Calculated properties

crystal & space group & case & theory & remark & result & measured \\
\hline
HfZrTi2Ge2 & P21/m & 2 + 2 superlattice & rSCAN & - & average DOS within approximately ±0.4 eV of the Fermi level 0.756 states/eV per atom & - \\
Ir$_{6}$WNb & P$\bar{6}$m2 & 1 + 1 superlattice & hybrid DFT (HSE06) & - & computed VBM–CBM gap 0.00 eV & - \\
Mo$_{2}$C & P$\bar{3}$m1 & - & HSEsol & - & C33 556.6 GPa; C44 164.5 GPa; isotropic Poisson ratio (VRH) 0.263; polycrystalline longitudinal elastic wave velocity v$_{l}$ 7.717 km/s; transverse acoustic velocity v$_{T}$ in polycrystalline form 4.374 km/s; elastic-constant Debye temperature T$_{D}$ 631.5 K & Mo2C (Pbcn): Poisson's ratio 0.264 (ultrasonic pulse-echo), longitudinal speed of sound 6.906 km/s (polycrystal, ultrasonic pulse-echo), transverse speed of sound 3.905 km/s (polycrystal, ultrasonic pulse-echo), Debye temperature 559 K (polycrystal, from elastic constants, ultrasonic pulse-echo) \\
CaLiGa3 & I-4m2 & - & OFR2 & doubtful: it includes the strain energy of another functional's geometry & ΔH$_{f}$ -0.44 eV atom⁻¹ & - \\